Calculated properties

When Mo2TiSiC4 in #156 is calculated with r²SCAN, the cell volume per atom is 12.1 Å³ per atom.

We ran PET-OMAD-S (machine-learned potential) on GeSbAs2 in #8 and found that its formation energy from the elements is 0.02 eV per atom.

We ran GGA-PBEsol on AlAgZr in #107 (remark: without LO-TO splitting) and found that its highest Γ-point phonon frequency is 280 cm^-1.

We ran r²SCAN on NbZrSb in #139 (-1% biaxial strain in the (100) plane) and found that its unit cell dimension c is 14.84 Å, its ρ is 8.030 g/cc, its ⟨dNN⟩ is 2.908 Å, its shortest Sb–neighbor distance in the first coordination shell is 2.898 Å, its largest Sb–ligand distance in the first coordination shell is 2.945 Å and its out-of-plane strain normal to (100) is 1.491 %.

When K2RbNaOI2 in #107 is calculated with r²SCAN, the softest optical mode frequency at q = 0 (negative if unstable) is 22.00 cm^-1, the average high-frequency dielectric constant is 2.864 and the polarization-averaged long-wavelength refractive index is 1.692.

When SnZn6O8 in #225 is calculated with GGA-PBEsol, the orientationally averaged effective hole mass (harmonic average) is 0.813 m₀, the polycrystalline shear modulus in the Voigt-Reuss-Hill approximation is 59.48 GPa, the aggregate Young's modulus Y (VRH) is 157.9 GPa, the c11 is 208.6 GPa and the c12 is 124.4 GPa.

When CaY3Pt4Cd2 in C2 is calculated with GAM, the formation energy from the elements is -0.61 eV per atom.

We ran r²SCAN on Pt3NiTa6 in #38 (+0.75% biaxial strain in the (100) plane) and found that its softest optical mode frequency at q = 0 (negative if unstable) is 22.27 cm^-1.

When Nb2GaAlCa2O10 in #5 is calculated with r²SCAN+D3(BJ), the orientationally averaged effective hole mass (harmonic average) is 2.479 m₀.

When B2 MgAu in #221 is calculated with MACE-MPA-0 (machine-learned potential), the cell volume per atom is 18.0 Å³ per atom. Experiment gives it a volume of 17.31 Å³/atom (diffraction).

We ran v2-sregTM on Sn2AuSb in #166 and found that its density of states within about 0.2 eV of the Fermi energy is 0.418 states/eV per atom and its mean magnitude of the group velocity on the Fermi surface is 9.921 10⁵ m/s.

When AgCNS in #58 (+1.5% biaxial strain in the (001) plane) is calculated with GGA-PBEsol, the cell volume per atom is 20.1 Å³ per atom. Experimentally, unstrained AgCNS (Pnnm) has a volume of 20.16 Å³/atom (diffraction).